{"formula": "Co15Ni8B6", "sg": "Fm-3m", "xc": "r²SCAN", "average volume per atom [Å^3/atom]": 9.6}
{"formula": "tetragonal Mn6NPt2", "sg": "P4/mmm", "xc": "GGA-PBE", "average volume per atom [Å^3/atom]": 12.8}
{"formula": "cubic BLiPd", "sg": "F-43m", "xc": "r²SCAN", "average volume per atom [Å^3/atom]": 11.3}
{"formula": "monoclinic CrO4Os", "sg": "P2/c", "xc": "r2SCAN+U", "average volume per atom [Å^3/atom]": 10.3}
{"formula": "orthorhombic H6MnN2S", "sg": "Imm2", "xc": "r2SCAN+rVV10", "average volume per atom [Å^3/atom]": 10.3}
{"formula": "LiMnF5", "sg": "Pmmn", "xc": "r2SCAN+rVV10", "average volume per atom [Å^3/atom]": 11.9}
{"formula": "monoclinic I10Nb4O5", "sg": "C2", "xc": "HSE06+D3", "average volume per atom [Å^3/atom]": 28.9}
{"formula": "monoclinic CuF5K3", "sg": "C2/c", "xc": "r²SCAN", "average volume per atom [Å^3/atom]": 16.2}
{"formula": "tetragonal As2GaMoO9", "sg": "P4cc", "xc": "r2SCAN+U", "average volume per atom [Å^3/atom]": 13.9}
{"formula": "rhombohedral FLiBe", "sg": "R-3", "xc": "r²SCAN", "average volume per atom [Å^3/atom]": 10.7, "experimental value": "volume 10.82 Å³/atom (diffraction)"}
{"formula": "tetragonal AlGaMn2", "sg": "P4/mmm", "xc": "r²SCAN", "average volume per atom [Å^3/atom]": 14.0}
{"formula": "rhombohedral BiLuS2Te", "sg": "R3m", "xc": "r2SCAN+rVV10", "average volume per atom [Å^3/atom]": 27.1}
{"formula": "AlPO4", "sg": "Cc", "xc": "r2SCAN0", "average volume per atom [Å^3/atom]": 13.4, "experimental value": "AlPO4 (P3121): volume 12.86 Å³/atom (diffraction)"}
{"formula": "HfOS", "sg": "P3m1", "xc": "r2SCAN+D4", "average volume per atom [Å^3/atom]": 17.1}
{"formula": "CoZnGa2", "sg": "P-421m", "xc": "GGA-PBE", "average volume per atom [Å^3/atom]": 15.9}
{"formula": "Tl2TiCl6", "sg": "Fm-3m", "xc": "r2SCAN+rVV10", "average volume per atom [Å^3/atom]": 25.4}
{"formula": "rhombohedral Co5O8", "sg": "R-3m", "xc": "r2SCAN+U", "average volume per atom [Å^3/atom]": 9.9}
{"formula": "LiThON", "sg": "Pnma", "xc": "r²SCAN", "average volume per atom [Å^3/atom]": 14.7}
{"formula": "monoclinic AsCr2O6", "sg": "C2/m", "xc": "r²SCAN", "average volume per atom [Å^3/atom]": 9.5}
{"formula": "triclinic Cu2F11Na7", "sg": "P-1", "xc": "r²SCAN", "average volume per atom [Å^3/atom]": 13.3}
{"formula": "LuZrAs", "sg": "P4/nmm", "xc": "GGA-PBE", "average volume per atom [Å^3/atom]": 21.5}
{"formula": "Ce2Pt3Si5", "sg": "Ibam", "xc": "r²SCAN", "average volume per atom [Å^3/atom]": 17.7}
{"formula": "HfCuSi", "sg": "Pnma", "xc": "GGA-PBE", "average volume per atom [Å^3/atom]": 15.3}
{"formula": "trigonal As2Cd2Ra", "sg": "P-3m1", "xc": "HSEsol", "average volume per atom [Å^3/atom]": 27.7}